DFT results

Mg₂ScPd₃ intermetallic [P4/mmm, no. 123], -1.5% uniaxial strain along [110]
functional: DFT-PBEsol
remark: without LO-TO splitting
maximum zone-center phonon frequency (no LO-TO splitting): 303 cm^-1

CuSi [Immm]
functional: HSEsol
remark: without LO-TO splitting
maximum zone-center phonon frequency (no LO-TO splitting): 437 cm^-1

ZrPtGa [P63/mmc]
functional: DFT-r2SCAN
remark: without LO-TO splitting
maximum zone-center phonon frequency (no LO-TO splitting): 257 cm^-1

ZrPtNiZn intermetallic [I4̄m2, no. 119]
functional: HSEsol
remark: without LO-TO splitting
maximum zone-center phonon frequency (no LO-TO splitting): 211 cm^-1

MgTe [P42/mnm], at 0.5 GPa
functional: DFT (LDA)
remark: without LO-TO splitting
maximum zone-center phonon frequency (no LO-TO splitting): 283 cm^-1

SbI₃Br₂Cl₆ [P1̄, no. 2], at 1.5 GPa
functional: rVV10
remark: without LO-TO splitting
maximum zone-center phonon frequency (no LO-TO splitting): 330 cm^-1

Hg4MgSe2Te3 [Imm2]
functional: PET-OMat-S (machine-learned potential)
remark: without LO-TO splitting
maximum zone-center phonon frequency (no LO-TO splitting): 251 cm^-1

CuGeSb [P2₁3, no. 198]
functional: DFT-HSE06
remark: without LO-TO splitting
maximum zone-center phonon frequency (no LO-TO splitting): 205 cm^-1

indium(II) selenide [Pnnm, no. 58]
functional: PET-OMAD-S (machine-learned potential)
remark: without LO-TO splitting
maximum zone-center phonon frequency (no LO-TO splitting): 220 cm^-1
experiment: InSe (γ (3R), R3m): highest zone-centre phonon = 225 cm⁻¹ (single crystal, A1 nonpolar mode, Raman scattering)

magnesium chromium oxide MgCrO₂ [P4/mmm, no. 123]
functional: DFT-PBEsol
remark: not the ground state; without LO-TO splitting
maximum zone-center phonon frequency (no LO-TO splitting): 447 cm^-1

In₂SbGaAlAs₅ [Cm, no. 8], +3% uniaxial strain along [001]
functional: DFT-r2SCAN
remark: without LO-TO splitting
maximum zone-center phonon frequency (no LO-TO splitting): 347 cm^-1

Ba2Br5 [Ibam], -2.25% biaxial strain in the (001) plane
functional: DFT-PBEsol
remark: without LO-TO splitting
maximum zone-center phonon frequency (no LO-TO splitting): 151 cm^-1

Co2AlSi [Fm-3m], +1.6% biaxial strain in the (110) plane, other dimensions held
functional: DFT-PBEsol
remark: without LO-TO splitting
maximum zone-center phonon frequency (no LO-TO splitting): 360 cm^-1

Ta3Pd [Cmmm]
functional: PET-OMAD-S (machine-learned potential)
remark: without LO-TO splitting
maximum zone-center phonon frequency (no LO-TO splitting): 187 cm^-1

Al₂In₃AsSb₄ [R3m, no. 160], at 0.5 GPa
functional: DFT-PBEsol
remark: without LO-TO splitting
maximum zone-center phonon frequency (no LO-TO splitting): 347 cm^-1

TiSi₃C₄ [P4̄m2, no. 115]
functional: PET-OMat-S (machine-learned potential)
remark: without LO-TO splitting
maximum zone-center phonon frequency (no LO-TO splitting): 835 cm^-1

Hf2Mn3Ga [R-3m], +1% biaxial strain in the (0001) plane
functional: PET-OMat-S (machine-learned potential)
remark: without LO-TO splitting
maximum zone-center phonon frequency (no LO-TO splitting): 334 cm^-1

half-Heusler RhScTe, +1.5% biaxial strain in the (001) plane
functional: DFT-PBEsol
remark: without LO-TO splitting
maximum zone-center phonon frequency (no LO-TO splitting): 230 cm^-1

Heusler VGaFe₂, -0.75% biaxial strain in the (001) plane
functional: DFT-HSE06
remark: without LO-TO splitting
maximum zone-center phonon frequency (no LO-TO splitting): 339 cm^-1

CaIrO3-type magnesium metagermanate, +1.5% uniaxial strain along [010]
functional: DFT-r2SCAN
remark: without LO-TO splitting
maximum zone-center phonon frequency (no LO-TO splitting): 753 cm^-1
experiment: unstrained MgGeO3 (R-3): highest zone-centre phonon = 722 cm⁻¹ (powder, Raman and infrared spectroscopy)

Pt7Cu [Fm-3m]
functional: EAM (force field)
remark: without LO-TO splitting
maximum zone-center phonon frequency (no LO-TO splitting): 190 cm^-1

Cu₄ZnAl intermetallic [C2/m, no. 12]
functional: DFT-PBEsol
remark: without LO-TO splitting
maximum zone-center phonon frequency (no LO-TO splitting): 317 cm^-1

copper gold telluride CuAuTe₂ [P3m1, no. 156]
functional: SevenNet-l3i5 (machine-learned potential)
remark: without LO-TO splitting
maximum zone-center phonon frequency (no LO-TO splitting): 168 cm^-1

SnCdSSe [R3̄m, no. 166], on the lattice of PbSnSSe
functional: PET-MAD-S 1.6 (machine-learned potential)
remark: without LO-TO splitting
maximum zone-center phonon frequency (no LO-TO splitting): 195 cm^-1

Ir₂Rh₂Cu intermetallic [Cm, no. 8]
functional: DFT-HSE06
remark: without LO-TO splitting
maximum zone-center phonon frequency (no LO-TO splitting): 231 cm^-1

indium chromium oxide InCrO₂ [R3̄m, no. 166], +1.5% biaxial strain in the (11-20) plane
functional: DFT-r2SCAN
remark: without LO-TO splitting
maximum zone-center phonon frequency (no LO-TO splitting): 585 cm^-1

LaIrCo₂ intermetallic [C2/m, no. 12]
functional: DFT-HSE06
remark: without LO-TO splitting
maximum zone-center phonon frequency (no LO-TO splitting): 263 cm^-1

WCu₂ intermetallic [I4/mmm, no. 139], on the lattice of TaCu2
functional: DFT-HSE06
remark: without LO-TO splitting
maximum zone-center phonon frequency (no LO-TO splitting): 207 cm^-1

Ga₅P₂As₂Sb [I4̄m2, no. 119]
functional: PET-OMat-S (machine-learned potential)
remark: without LO-TO splitting
maximum zone-center phonon frequency (no LO-TO splitting): 334 cm^-1

ScLiSSe [P3m1, no. 156]
functional: DFT-PBEsol
remark: without LO-TO splitting
maximum zone-center phonon frequency (no LO-TO splitting): 401 cm^-1

Ga₂InP₂As [I4̄m2, no. 119], at 2 GPa
functional: DFT-PBEsol
remark: without LO-TO splitting
maximum zone-center phonon frequency (no LO-TO splitting): 357 cm^-1

Cu₂LuLaO₂S₂ [P4mm, no. 99]
functional: PBEsol+U
remark: without LO-TO splitting
maximum zone-center phonon frequency (no LO-TO splitting): 513 cm^-1